Computed values

Task: estimate the PBE result for InKSe2 in I-42d, #122 ((001) plane strained biaxially by +2%, remaining dimensions unchanged).
Answer: directional harmonic mean hole mass ⟨1/m_h*⟩⁻¹ 0.649 m0, elastic strain energy 5.087 meV atom⁻¹ and half-trace of the in-plane stress tensor (compression negative) 1.140 GPa

Measurements on BAs (F-43m) find a volume of 13.63 Å³/atom (diffraction).
Task: estimate the LDA result for boron arsenide in P-6m2, #187.
Answer: atomic volume 17.6 Å^3/atom